Simulation summary

Crystal; Space group; System; measured; Functional; Remark; Result
B1 CsCl; -; +1% uniaxial strain along [110]; unstrained CsCl (Fm-3m): volume 43.24 Å³/atom (diffraction); DFT (PBEsol); -; volume 41 Å³/atom
C1 N1 Nb1 Zr1; P4/mmm, No. 123; +1.2% biaxial strain in the (001) plane; -; PET-OMat-S (machine-learned potential); -; lowest optical phonon at the zone centre (negative if imaginary) 192.6 cm⁻¹
Nd2Zn3Tl3; Pmmm; +0.8% biaxial strain in the (010) plane; -; DFT (PBE); -; volume 25 Å³/atom
PbSrTi2O6; P4mm; -; -; HSEsol; -; calculated smallest direct gap 3.706 eV
γ-CuBr; F-43m, No. 216; -; hole mass 1.4 m_e (from emission band temperature shift, exciton-electron collision emission); DFT (PBE); -; hole mass (harmonic mean over directions) 0.418 m_e
Cu3NbSe2S2; Cmm2; -; -; DFT (PBE); -; calculated band gap 1.5 eV
Al3As2Sb; I-4m2; -; -; DFT (PBE); doubtful; static permittivity 12
Hf1 O2 Pb1; R3m, No. 160; -; -; DFT (PBEsol); -; calculated band gap 0.0 eV
β-Ga2Se3; -; -1% biaxial strain in the (100) plane; Ga2Se3 (Cc): a = 6.66 Å (diffraction structure determination, on the paper's own axes); DFT (PBE); -; "lattice constant a 6.826 Å; lattice constant b 11.86 Å; lattice constant c 6.706 Å; density 4.852 g/cm³; mean distance to the nearest neighbour 2.421 Å; shortest distance from Se to its first shell of neighbours 2.375 Å"
Ga1 N2 Sc1; P3m1, No. 156; on the lattice of ScAlN2; -; DFT (PBE); -; "mean distance to the nearest neighbour 1.976 Å; mean distance from the Ga site to its 4 nearest neighbours 1.986 Å"
pyrite-type SnO2; Pa-3; -2% biaxial strain in the (111) plane; -; CHGNet 0.3.0 (machine-learned potential); -; "energy relative to the unstrained cell 9.417 meV/atom; mean in-plane stress, positive in tension -7.176 GPa"
Y1 Zr3; Pm-3m, No. 221; -; -; DFT (PBE); -; energy of formation 0.1 eV/atom
Au2 Fe1 O4 Sc1; P-3m1, No. 164; -; -; DFT (PBE); not the ground state; net moment 0.6 μB/atom
Mg1 S3 Zr1; P1, No. 1; -; -; hybrid DFT (HSE06); -; calculated smallest direct gap 1.275 eV
β-Si3N4; -; +3% uniaxial strain along [11-20]; unstrained Si3N4 (c (cubic), Fd-3m): band gap 4.8 eV; GFN1-xTB (tight binding); -; calculated smallest direct gap 4.923 eV
Bi1 In2 Sb1; P2_1/m, No. 11; +0.8% biaxial strain in the (001) plane; -; DFT (PBE); -; "density of states within about 0.2 eV of the Fermi level 0.294 states/eV per atom; mean in-plane stress, positive in tension 0.304 GPa"